{"formula": "niobium vanadium oxide Nb₃VO₈", "sg": "Cmmm", "case": "ε_[010] = -1%, uniaxial", "xc": "SevenNet-0 (machine-learned potential)", "remark": "not the ground state", "mean atomic volume [Å3/atom]": 12.1}
{"formula": "Fe-Ni compound Fe₄Ni", "sg": "Fmmm", "xc": "EAM (force field)", "incompressibility [GPa]": 159, "expt.": "Fe0.8Ni0.2 (alloy, ε (hcp), P63/mmc): bulk modulus 171.8 GPa (high-pressure phase, extrapolated to zero pressure, diamond-anvil XRD)"}
{"formula": "magnesium phosphide Mg₃P₂", "sg": "Pn3̄m", "xc": "DFT-r2SCAN", "remark": "without LO-TO splitting", "top zone-centre optical mode [cm⁻¹]": 394}
{"formula": "Sn4S5Se3", "sg": "R3m", "case": "+1.6% biaxial strain in the (0001) plane, other dimensions held", "xc": "DFT-PBE", "computed minimum direct band gap [eV]": 0.753, "expt.": "unstrained SnS1.25Se0.75 (alloy, P-3m1): optical gap 1.71 eV (300 K, piezoreflectance)"}
{"formula": "calcium strontium tin oxide CaSrSn₂O₆", "sg": "P4/mmm", "case": "at a pressure of 3 GPa", "xc": "HSE06@PBE", "computed VBM–CBM gap [eV]": 3.15}
{"formula": "silver tin phosphide Ag₃SnP₇", "sg": "P2₁/m", "xc": "DFT (LDA)", "mean atomic volume [Å3/atom]": 19.0, "expt.": "volume 19.82 Å³/atom (diffraction)"}
{"formula": "In₂GeSiO₇", "sg": "Cm", "xc": "LAK", "computed minimum direct band gap [eV]": 3.466}
{"formula": "Y₂Ga₂AlInN₆", "sg": "P1", "case": "ε_[001] = +0.75%, uniaxial", "xc": "HSE06@PBE", "computed VBM–CBM gap [eV]": 3.51}
{"formula": "LaYPt4Ga4", "sg": "P4mm", "case": "-2% biaxial strain in the (001) plane", "xc": "DFT-PBE", "remark": "doubtful", "DOS at the Fermi level [states/eV per atom]": 0.607}
{"formula": "indium gallium aluminum arsenide InGaAlAs₃", "sg": "P3m1", "xc": "SevenNet-0 (machine-learned potential)", "mean atomic volume [Å3/atom]": 25.6}
{"formula": "GeSi₂N₄", "sg": "Pm", "case": "-1.5% isotropic strain within the (100) plane", "xc": "GFN1-xTB (tight binding)", "computed VBM–CBM gap [eV]": 4.03}
{"formula": "GeO2", "sg": "P6422", "xc": "DFT (LDA)", "mean atomic volume [Å3/atom]": 16.1, "expt.": "GeO2 (P42/mnm): volume 9.23 Å³/atom (diffraction)"}
{"formula": "lanthanum bismuth iron oxide LaBiFe₂O₆", "sg": "R32", "case": "at a pressure of 7.5 GPa", "xc": "DFT-PBEsol", "a-axis length [Å]": 5.385, "c lattice constant [Å]": 12.81, "crystal density [g cm⁻³]": 8.601, "nearest-neighbor distance averaged over all atoms [Å]": 2.005, "min. Fe–1NN distance [Å]": 1.902, "maximum distance from Fe to its first-shell neighbors [Å]": 1.918}
{"formula": "Ga₄TeSeS₂", "case": "two-dimensional crystal, in-plane εxx = εyy = +2%", "xc": "PBEsol+D3(BJ)", "CBM effective mass [m0]": 0.19}
{"formula": "NaCl-type CuCl", "xc": "DFT-PBEsol", "mean atomic volume [Å3/atom]": 15.8, "expt.": "CuCl (P63mc): volume 21.25 Å³/atom (diffraction)"}
{"formula": "Hf₃N₂O₃", "sg": "Cmcm", "case": "ε_[100] = -2.25%, uniaxial", "xc": "vdW-DF-cx", "CBM effective mass [m0]": 0.85}
{"formula": "WMoSe4", "case": "sheet", "xc": "HSE06@PBE", "computed minimum direct band gap [eV]": 1.994}
{"formula": "Ca2ZrTiO6", "sg": "P4mm", "xc": "DFT-PBE", "computed minimum direct band gap [eV]": 3.144}
{"formula": "Au5Hg", "sg": "P3m1", "xc": "DFT-r2SCAN", "density of electronic states g(E) within roughly 0.4 eV on either side of the Fermi level [states/eV per atom]": 0.285}
{"formula": "ScGaN2", "sg": "P3m1", "xc": "DFT-HSE06", "computed VBM–CBM gap [eV]": 3.47}
{"formula": "SnSi6C7", "sg": "R3m", "case": "+2% biaxial strain in the (0001) plane, other dimensions held", "xc": "GFN1-xTB (tight binding)", "CBM effective mass [m0]": 0.71}
{"formula": "CdGeCO", "sg": "R3m", "case": "in the unit cell of SnGeCO", "xc": "DFT-PBE", "density of electronic states g(E) within roughly 0.2 eV on either side of the Fermi level [states/eV per atom]": 0.516, "average band velocity magnitude at EF [10⁵ m/s]": 3.074}
{"formula": "lanthanum scandium oxide LaScO₃", "sg": "P3m1", "case": "at a pressure of 4.5 GPa", "xc": "DFT-r2SCAN", "mean atomic volume [Å3/atom]": 13.4, "expt.": "LaScO3 (Pnma) at ambient pressure: volume 13.31 Å³/atom (diffraction)"}
{"formula": "barium titanium tin oxide Ba₂TiSnO₆", "sg": "Fm3̄m", "xc": "MACE-MPA-0 (machine-learned potential)", "mean atomic volume [Å3/atom]": 13.8}